{"compound": "AgAl3Bi2Se2", "space_group": "P-4m2", "method": "PET-OMat-S (machine-learned potential)", "elastic constant C44 [GPa]": 23.65, "Poisson's ratio (Hill average)": 0.309, "longitudinal speed of sound in a polycrystal [km/s]": 3.552, "transverse speed of sound in a polycrystal [km/s]": 1.866, "elastic Debye temperature [K]": 201.4}
{"compound": "In6AlSb7", "space_group": "R3, No. 146", "method": "DFT-PBEsol", "elastic constant C44 [GPa]": 18.25, "Poisson's ratio (Hill average)": 0.295, "Vickers hardness (empirical estimate) [GPa]": 3.110, "longitudinal speed of sound in a polycrystal [km/s]": 3.590, "transverse speed of sound in a polycrystal [km/s]": 1.935, "elastic Debye temperature [K]": 198.9}
{"compound": "In3Al3P5Sb", "space_group": "P3m1", "method": "MACE-MPA-0 (machine-learned potential)", "elastic constant C44 [GPa]": 25.03, "Poisson's ratio (Hill average)": 0.326, "Vickers hardness (empirical estimate) [GPa]": 4.368, "longitudinal speed of sound in a polycrystal [km/s]": 5.332, "transverse speed of sound in a polycrystal [km/s]": 2.712, "elastic Debye temperature [K]": 310.7}
{"compound": "TlIrS2", "space_group": "P6_3/mmc, No. 194", "system": "fixed CsIrS2 cell", "method": "DFT-r2SCAN", "elastic constant C44 [GPa]": 8.59, "Poisson's ratio (Hill average)": 0.310, "longitudinal speed of sound in a polycrystal [km/s]": 2.977, "transverse speed of sound in a polycrystal [km/s]": 1.562, "elastic Debye temperature [K]": 184.6}
{"compound": "IrCo6Pt", "space_group": "P-6m2", "method": "DFT-PBEsol", "elastic constant C44 [GPa]": 110.7, "Poisson's ratio (Hill average)": 0.296, "longitudinal speed of sound in a polycrystal [km/s]": 5.432, "transverse speed of sound in a polycrystal [km/s]": 2.923, "elastic Debye temperature [K]": 430.1}
{"compound": "L12 Ni3Al", "method": "DFT-HSE06", "elastic constant C44 [GPa]": 134.4, "largest spin moment on one atom [μB]": 0.525, "Poisson's ratio (Hill average)": 0.295, "longitudinal speed of sound in a polycrystal [km/s]": 6.251, "transverse speed of sound in a polycrystal [km/s]": 3.370, "elastic Debye temperature [K]": 501.8, "experiment": "C44 124 GPa (single crystal), ordered moment 0.075 μB (cubic Cu3Au type (L1_2), for Ni, magnetisation), Poisson's ratio 0.305 (polycrystal, 298 K), Debye temperature 467 K (Cu3Au type, calorimetric, from fit at 10 to 15 K)"}
{"compound": "Bi2Te2ICl", "space_group": "P3m1, No. 156", "method": "PET-MAD-S 1.6+D3(BJ) (machine-learned potential)", "elastic constant C44 [GPa]": 10.95, "Poisson's ratio (Hill average)": 0.273}
{"compound": "V2CrFe", "space_group": "Fm-3m", "method": "DFT-r2SCAN", "remark": "doubtful: a missing or small moment may come from starting with too little spin, or none", "elastic constant C44 [GPa]": 87.03}
{"compound": "CoIr2Pd3", "space_group": "R32, No. 155", "method": "SevenNet-0 (machine-learned potential)", "elastic constant C44 [GPa]": 45.31, "Poisson's ratio (Hill average)": 0.383, "longitudinal speed of sound in a polycrystal [km/s]": 4.416, "transverse speed of sound in a polycrystal [km/s]": 1.921, "elastic Debye temperature [K]": 266.2}
{"compound": "Ta5W2", "space_group": "I4/mmm, No. 139", "method": "PET-OMAD-S (machine-learned potential)", "elastic constant C44 [GPa]": 53.17, "Poisson's ratio (Hill average)": 0.382, "longitudinal speed of sound in a polycrystal [km/s]": 3.929, "transverse speed of sound in a polycrystal [km/s]": 1.720, "elastic Debye temperature [K]": 224.6}
{"compound": "ordered LaAs0.8Sb0.2", "space_group": "I4/mmm, No. 139", "method": "PET-OMat-S (machine-learned potential)", "elastic constant C44 [GPa]": 22.74, "Poisson's ratio (Hill average)": 0.269, "longitudinal speed of sound in a polycrystal [km/s]": 4.203, "transverse speed of sound in a polycrystal [km/s]": 2.364, "elastic Debye temperature [K]": 249.7}
{"compound": "Mn4FeAl5", "space_group": "P4/mmm, No. 123", "method": "PET-OMat-S (machine-learned potential)", "remark": "doubtful: it relaxed to a cell whose proportions differ from the given one's by over 8%", "elastic constant C44 [GPa]": 119.6, "Poisson's ratio (Hill average)": 0.264, "longitudinal speed of sound in a polycrystal [km/s]": 6.889, "transverse speed of sound in a polycrystal [km/s]": 3.902, "elastic Debye temperature [K]": 549.2}
{"compound": "ErTi3N4", "space_group": "P63/mmc", "method": "MACE-MPA-0 (machine-learned potential)", "elastic constant C44 [GPa]": 162.7, "Poisson's ratio (Hill average)": 0.228, "longitudinal speed of sound in a polycrystal [km/s]": 7.810, "transverse speed of sound in a polycrystal [km/s]": 4.636, "elastic Debye temperature [K]": 699.0}
{"compound": "K2VFCl4", "space_group": "P4/mmm", "method": "SevenNet-0 (machine-learned potential)", "elastic constant C44 [GPa]": 7.43, "Poisson's ratio (Hill average)": 0.293, "longitudinal speed of sound in a polycrystal [km/s]": 3.571, "transverse speed of sound in a polycrystal [km/s]": 1.931, "elastic Debye temperature [K]": 212.2}
{"compound": "ScMn2Zn4", "space_group": "I4/mmm, No. 139", "method": "MACE-MPA-0 (machine-learned potential)", "remark": "not the ground state", "elastic constant C44 [GPa]": 36.79, "Poisson's ratio (Hill average)": 0.242, "longitudinal speed of sound in a polycrystal [km/s]": 4.251, "transverse speed of sound in a polycrystal [km/s]": 2.480, "elastic Debye temperature [K]": 331.0}
{"compound": "PtNi2Sn4", "space_group": "R-3m, No. 166", "method": "SevenNet-l3i5 (machine-learned potential)", "elastic constant C44 [GPa]": 31.46, "Poisson's ratio (Hill average)": 0.374, "longitudinal speed of sound in a polycrystal [km/s]": 3.792, "transverse speed of sound in a polycrystal [km/s]": 1.702, "elastic Debye temperature [K]": 211.6}
{"compound": "ZnCdSi2As4", "space_group": "I-4", "method": "MACE-MPA-0 (machine-learned potential)", "elastic constant C44 [GPa]": 35.99, "Poisson's ratio (Hill average)": 0.329, "longitudinal speed of sound in a polycrystal [km/s]": 4.688, "transverse speed of sound in a polycrystal [km/s]": 2.369, "elastic Debye temperature [K]": 275.6}
{"compound": "TlUF6", "space_group": "R-3", "method": "DFT-HSE06", "remark": "doubtful", "elastic constant C44 [GPa]": 3.46, "Poisson's ratio (Hill average)": 0.269, "longitudinal speed of sound in a polycrystal [km/s]": 1.579, "transverse speed of sound in a polycrystal [km/s]": 0.887, "elastic Debye temperature [K]": 109.2}
{"compound": "NaZnP", "space_group": "P-6m2", "method": "PET-MAD-S 1.6 (machine-learned potential)", "elastic constant C44 [GPa]": 8.09, "Poisson's ratio (Hill average)": 0.261}
{"compound": "Hf2ZrV3N6", "space_group": "P-62m", "method": "PET-OMat-S (machine-learned potential)", "elastic constant C44 [GPa]": 157.3, "Poisson's ratio (Hill average)": 0.221, "longitudinal speed of sound in a polycrystal [km/s]": 7.619, "transverse speed of sound in a polycrystal [km/s]": 4.561, "elastic Debye temperature [K]": 691.5}
{"compound": "PtNi7", "space_group": "P-6m2, No. 187", "method": "PET-OMat-S (machine-learned potential)", "elastic constant C44 [GPa]": 51.67, "Poisson's ratio (Hill average)": 0.339, "longitudinal speed of sound in a polycrystal [km/s]": 5.264, "transverse speed of sound in a polycrystal [km/s]": 2.600, "elastic Debye temperature [K]": 384.7}
{"compound": "PdAgZnAl", "space_group": "F-43m, No. 216", "method": "DFT-PBEsol", "elastic constant C44 [GPa]": 77.27, "Poisson's ratio (Hill average)": 0.378}
{"compound": "La2Cu6Ga", "space_group": "P-3m1, No. 164", "method": "PET-MAD-S 1.6 (machine-learned potential)", "elastic constant C44 [GPa]": 30.99, "Poisson's ratio (Hill average)": 0.397, "longitudinal speed of sound in a polycrystal [km/s]": 3.538, "transverse speed of sound in a polycrystal [km/s]": 1.461, "elastic Debye temperature [K]": 191.2}
{"compound": "PoBiBr", "space_group": "P3m1, No. 156", "method": "PET-MAD-S 1.6+D3(BJ) (machine-learned potential)", "elastic constant C44 [GPa]": 13.28, "Poisson's ratio (Hill average)": 0.295}